PW91 run on Mg3PbS4 (No. 221) (remark: doubtful: it includes the strain energy of another functional's geometry) finished: formation energy referenced to the Fm-3m phases of PbS and MgS = 160.0 meV/atom
PBEsol run on K2CdCl4 (No. 139) finished: stiffness matrix element C33 = 43.26 GPa, stiffness matrix element C44 = 6.63 GPa, νH = 0.328, polycrystalline longitudinal sound velocity = 3.647 km s⁻¹, vt (polycrystal) = 1.844 km s⁻¹, θD from the mean sound velocity = 199.2 K
SevenNet-0 (machine-learned potential) run on Au2Bi (Fd-3m) finished: E_f = 0.0 eV per atom
WC run on fluorite CdF2 (Fm-3m), +2.4% biaxial strain in the (001) plane (remark: doubtful) finished: harmonic mean of the directional hole effective masses = 2.669 mₑ
PET-OMat-S (machine-learned potential) run on ordered Sc0.5Ga0.5N (No. 166) finished: mean κ_lat (T = 300 K) = 8.125 W/(m·K), in-plane (⊥ c) lattice thermal conductivity at room temperature = 8.519 W/(m·K), lattice thermal conductivity parallel to c (300 K) = 7.339 W/(m·K), average lattice thermal conductivity of the isotopically pure crystal at room temperature = 8.155 W/(m·K)
PBEsol run on CoTe (No. 194) finished: ρ(300 K) = 18 uOhm cm
PBEsol run on Rb2NaInF6 (No. 225) finished: bulk elastic modulus = 42 GPa
PBEsol run on NbSiC (No. 129) (remark: without LO-TO splitting) finished: ω_max(Γ) = 695 1/cm
HSE06 run on NaCl-type RbH finished: calculated direct band gap = 3.586 eV [experiment: optical gap = 4.91 eV (at an unstated temperature, by optical transmission)]
PET-OMAD-S (machine-learned potential) run on ordered GaSb0.5P0.5 (No. 115) finished: G_Hill = 34.06 GPa, Hill-averaged Young's modulus = 86.15 GPa, highest zone-center phonon frequency of the computed cell = 320.1 1/cm, formation energy referenced to the F-43m phases of GaSb and GaP = 59.75 meV/atom, νH = 0.265, polycrystalline longitudinal sound velocity = 4.589 km s⁻¹
PBEsol run on ordered In0.5Al0.5N (No. 156), +1.6% (0001) biaxial strain finished: stiffness matrix element C33 = 301.2 GPa, stiffness matrix element C44 = 65.05 GPa, ΔE vs. the undeformed cell = 6.219 meV/atom, average of the two in-plane principal stresses (tension taken as positive) = 4.768 GPa, νH = 0.284, polycrystalline longitudinal sound velocity = 6.810 km s⁻¹
PBEsol run on omega-Ti, uniaxially strained by -0.5% along [1-100] finished: length of lattice vector a = 4.500 Å, lattice constant c = 2.801 Å, volumetric mass density = 4.837 g/cc, mean NN distance = 2.661 Å, distance from titanium to the closest atom in its first coordination shell = 2.591 Å, first-shell Ti bond distance (max.) = 2.959 Å [experiment: unstrained Ti (α, hexagonal, P63/mmc): density = 4.5 g/cm³; unstrained Ti (ω, hP2, P6/mmm): a = 4.625, c = 2.813 Å (metastable, decompressed)]
PBEsol run on Nb finished: V/N = 17 A^3/atom [experiment: volume = 17.98 Å³/atom (diffraction)]
r2SCAN run on MoCo2Al (P4/mmm), on the lattice of NbCo2Al finished: resistivity–mean free path product in the basal plane = 12.57 10⁻¹⁶ Ω m², c-axis resistivity–mean free path product = 14.40 10⁻¹⁶ Ω m²
GW (G0W0 from PBE) run on InBN2 (No. 115), -3% (001) biaxial strain finished: calculated direct band gap = 1.366 eV
PBEsol run on β-cristobalite SiO2 (No. 122), under 8 GPa pressure finished: calculated energy gap = 6.3 eV [experiment: SiO2 (phase not stated) at ambient pressure: band gap = 9.0 eV (300 K)]